Computed values

At the LDA level, cadmium zirconate (CdZrO$_3$) in R3c shows a calculated energy band gap of 2.52 eV.

At the PBEsol level, the (010) surface of AlGa$_2$PAs$_2$ in Cm (thickness t = 4.0 Å) shows an ionization potential (IP) of 5.48 eV.

At the PBEsol level, Ga replacing Co (14-fold site) in Co$_3$Ru$_2$Si$_5$ in P4/mmm (site fraction 1/12) shows a substitution energy E$_{sub}$ of 2.99 eV.

According to PBE, Ni$_2$CoSi$_6$ in Immm has a length of lattice vector a of 3.817 angstrom, a length of lattice vector b of 5.401 angstrom, a c lattice constant of 11.43 angstrom, a theoretical density of 4.861 g/cc, a mean nearest-neighbour distance of 2.324 angstrom and a closest atom–atom distance of 2.316 angstrom.

At the PBE+D3(BJ) level, the (010) surface of ordered In$_{0.5}$Al$_{0.5}$P in Cm (thickness t = 4.0 Å) shows a calculated lowest direct bandgap of 2.218 eV. Measurements on In0.5Al0.5P (zincblende random alloy, F-43m) find a smallest direct gap of 2.6 eV (film, low-temperature optical absorption).

At the rVV10 level, a neutral S vacancy (next to 3 Cr) in NbCrS$_4$ in P-6m2 (24-site supercell) (remark: doubtful: the reference from which the result counts may be unsound) shows a mean outward relaxation of the nearest neighbours around the defect of 0.280 angstrom and a maximum host-atom displacement of 1.372 angstrom.

At the PBE level, the (100) surface of MoP2 in C2/m (7.4 Å film) (remark: doubtful: it includes the strain energy of another functional's geometry) shows a surface energy γ of 1.47 J m⁻².

At the PBEsol level, NiPtGe$_2$ in Pmc2$_1$ shows a cell volume per atom of 14.6 A^3/atom.

At the LDA level, the (10-10) surface of wurtzite indium(III) phosphide in P6$_3$mc (thickness t = 10.7 Å) shows a mean nearest-neighbour distance of 2.481 angstrom, a slab thickness between the outermost nuclei of 8.825 angstrom and a closest atom–atom distance of 2.423 angstrom.

According to PBE0@PBE, CdZn3O4 in Amm2 has a calculated energy band gap of 2.70 eV. When CdZn3O4 (alloy, P63mc) is measured, the band gap is 2.46 eV (film, near-band-edge luminescence).

At the WC level, Fe replacing Co in stannite CCoTS (site fraction 1/4) shows a total spin moment m$_s$ of the cell of 0.989 μB and a maximum site-projected spin moment of 3.155 μB.

According to PBEsol, Co$_2$InNa$_3$O$_6$ in C2/m (remark: doubtful) has an average high-frequency dielectric constant of 6.528 and a long-wavelength index of refraction (isotropic average) of 2.555.

According to LDA, a sheet of CrBr3 in R-3 (1 layer) has a CBM depth below vacuum of 4.96 eV.

At the PBEsol level, a two-dimensional (2D) nanosheet of Pt$_3$S$_3$TeSe$_2$ (remark: doubtful) shows a CBM depth below vacuum of 3.87 eV.

At the PW91 level, the (100) surface of ordered Hf$_{0.5}$Ti$_{0.5}$O$_2$ in C2/m (thickness t = 5.0 Å) (remark: doubtful: it includes the strain energy of another functional's geometry) shows a surface energy γ of 1.10 J m⁻².

At the LDA level, Al$_2$In$_3$P$_4$As in R3m shows a C13 of 42.36 GPa, a C33 of 142.2 GPa and a C44 of 31.47 GPa.

According to r2SCAN, ordered NbAs$_{0.5}$P$_{0.5}$ in P1 has a length of lattice vector a of 3.386 angstrom, a length of lattice vector b of 6.287 angstrom and a c lattice constant of 6.809 angstrom.

At the rev-vdW-DF2 level, a neutral N vacancy (site 1 of 3) in ordered Hf$_{0.6}$Zr$_{0.4}$N in C2/m (30-site supercell) shows a density of electronic states g(E) within roughly 0.4 eV on either side of the Fermi level of 0.306 states/eV per atom.

At the PBE level, the (100) surface of TeSe in C2 (thickness t = 22.0 Å) shows a CBM depth below vacuum of 4.62 eV.

According to PBEsol, AlInAsSb in P3m1 has a ΔE$_f$ of -0.18 eV/atom.

At the PBEsol level, Zn replacing Al (next to 9 Al and 2 Ru) in Al$_{12}$CuRu in Amm2 (site fraction 1/48) shows a substitution energy E$_{sub}$ of 0.16 eV.

According to PBE, β-Mn2V2O7 in C2/m (remark: not the ground state) has a maximum site-projected spin moment of 3.826 μB. In experiments on Mn2V2O7 (alpha, triclinic, P-1), the ordered moment is 5.19 μB (single crystal, for Mn, 4 K, single-crystal neutron diffraction refinement).

According to SevenNet-l3i5 (machine-learned potential), AlGaAg$_2$O$_4$ in P-3m1 has a Hill-averaged shear modulus G$_H$ of 48.34 GPa, a Hill Young's modulus E$_H$ of 130.6 GPa, a C11 of 237.0 GPa, a C12 of 81.67 GPa, a C13 of 74.01 GPa and a C33 of 407.3 GPa.

According to PBEsol, the (100) surface of SnPtTe4 in C2/m (16.4 Å film) has an E$_{vac}$ − E$_F$ of 4.58 eV.

At the PBEsol level, the (0001) surface of hcp palladium in P6$_3$/mmc (thickness t = 4.6 Å) shows an E$_{vac}$ − E$_F$ of 5.35 eV. Experimentally, Pd (fcc, Fm-3m) has a work function of 4.97 eV (photoelectric).

At the TPSS level, Ag replacing Sn in ordered Sn$_{0.5}$Ge$_{0.5}$O$_2$ in P-42$_1$m (site fraction 1/4) (remark: doubtful: the moment doesn't fit the electron count, so bands are partly filled on this k-mesh) shows a total spin moment m$_s$ of the cell of 0.500 μB and a maximum site-projected spin moment of 0.172 μB.

At the PBE level, Ga replacing Al in Al$_2$Ta$_3$Ti$_3$C$_4$ in P-3m1 (Ga doping level: 25%) shows a length of lattice vector a of 3.099 angstrom, a c lattice constant of 18.87 angstrom, an average bond length at the dopant site (12 nearest neighbors) of 2.974 angstrom and a ΔV/V (per-atom volumes) of -0.175 %.

At the r2SCAN+D4 level, a two-dimensional (2D) nanosheet of BiSb$_3$Te$_6$ in Pm (2L) shows an ionization potential (IP) of 4.82 eV.

According to LDA, the (10-10) surface of Hf$_2$CN in P-3m1 (thickness t = 8.2 Å) has a density of electronic states g(E) within roughly 0.2 eV on either side of the Fermi level of 0.595 states/eV per atom.

At the PBEsol level, beta-cesium trichlorochromate(II) (remark: not the ground state) shows a maximum site-projected spin moment of 3.310 μB. Measurements on CsCrCl3 (phase not stated) find an ordered moment of 3.2 μB (for Cr, neutron diffraction).

According to rVV10, a two-dimensional (2D) nanosheet of TiPBr in P3m1 (1-layer) has a cleaving energy of 0.40 J m⁻².

According to PBEsol, CuAgLa$_2$Si$_2$ in P-6m2 has a density of electronic states g(E) within roughly 0.2 eV on either side of the Fermi level of 0.652 states/eV per atom.